HSEsol run on Hf2ZrS6, sheet finished: ionization potential = 6.94 eV
HSE06 run on Sc3Sb3Se2STe6, sheet (remark: doubtful) finished: ionization potential = 4.41 eV
r2SCAN run on SrCaTe2 (110) (P4/mmm), 9.7 Å slab finished: ionization potential = 4.75 eV
vdW-DF-C09 run on Cs2FI (P4/mbm), (100) surface, 4.4 Å film finished: ionization potential = 3.19 eV
LDA run on alpha-quartz SiO2 (P3121), (10-10) surface, 5.7 Å film finished: ionization potential = 8.58 eV [lab value: SiO2 (amorphous): ionisation energy = 9.4 eV]
LDA run on CaCl2 (R-3m), sheet, 2 layers finished: ionization potential = 8.01 eV
PBEsol run on Ir2SbAsS2 (001) (P21), 11.8 Å slab finished: ionization potential = 4.98 eV
optB88-vdW run on TiGe2O6 (001) (C2), 17.6 Å slab finished: ionization potential = 8.42 eV
LDA run on MoAsI (R3m), sheet, 1 layer (remark: doubtful) finished: ionization potential = 5.74 eV
PBEsol run on Ta2O5 (010) (Pmmn), 6.5 Å slab finished: ionization potential = 5.65 eV
PBE run on alpha-Rh2O3 (0001), 7.0 Å slab finished: ionization potential = 4.89 eV
HSE03 run on In2GaAs2Sb (Imm2), (010) surface, 13.1 Å film finished: ionization potential = 4.83 eV
HSE06 run on MgCdCl2Br2 (Cm), sheet, 1L finished: ionization potential = 8.12 eV
PBEsol run on GaAlN2 (100) (Pmn21), 9.4 Å slab finished: ionization potential = 5.92 eV
PBE0@PBE run on In2GaAlN4 (11-20) (P3m1), 5.1 Å slab finished: ionization potential = 6.39 eV
LDA run on Tl3As5O9 (P31m), sheet, 1 layer (remark: doubtful) finished: ionization potential = 7.52 eV
PBEsol run on CdTaVO6 (010) (Cm), 5.5 Å slab finished: ionization potential = 7.28 eV
r2SCAN run on In2AlP2Sb (11-20) (P-3m1), 3.8 Å slab finished: ionization potential = 4.91 eV
r2SCAN+rVV10 run on WMoTe4 (Cm), sheet, 3 ML (remark: doubtful) finished: ionization potential = 4.99 eV
PBEsol run on WMoO6 (Pmc21), sheet, 1L (remark: doubtful) finished: ionization potential = 8.82 eV
PBEsol run on CuPt-type InGaAs2 (11-20), 6.2 Å slab finished: ionization potential = 4.99 eV
r2SCAN run on InGaSb2 (100) (Pmn21), 4.5 Å slab finished: ionization potential = 5.05 eV
PBE+D3(BJ) run on alpha-CuInSe2 (110), 8.2 Å slab finished: ionization potential = 4.99 eV [lab value: CuInSe2 (I-42d): ionisation energy = 5.65 eV (single crystal, (011) face, photoelectron spectroscopy)]
PW91 run on ZrSiN2F2, (010) film, around 7 Å in thickness, indices relative to the ordered structure's axes finished: ionization potential = 5.97 eV